Crystal & Symmetry & Case & Functional & Result & lab value \\
\hline
CuMnO$_2$ & #2 & +1% uniaxial strain parallel to [100] & MS2 & largest spin moment on one atom 3.594 μB & unstrained CuMnO2 (triclinic, magnetically ordered, P-1): ordered moment = 3.05 μB (powder, for Mn, earlier neutron diffraction) \\
HfZr2CrC4 & P-1 & P-1 order & r²SCAN & density 8.001 g/cm³; mean distance to the nearest neighbour 2.242 Å; lattice constant a 5.579 Å; lattice constant b 6.456 Å; lattice constant c 6.456 Å & - \\
defect chalcopyrite manganese gallium selenide & - & [001] axis strained by +1%, remaining dimensions unchanged & GGA-PBEsol & onset of strong absorption (10 per μm) 2.213 eV; reflectance at 589 nm 32.89 %; refractive index at 589 nm 3.666; extinction coefficient at 589 nm 0.281; refractive index at 193 nm 1.864; extinction coefficient at 193 nm 1.987 & - \\
ZrVSe$_4$ & #10 & - & r2SCAN+rVV10 & net magnetic moment 0.19 μB per atom & - \\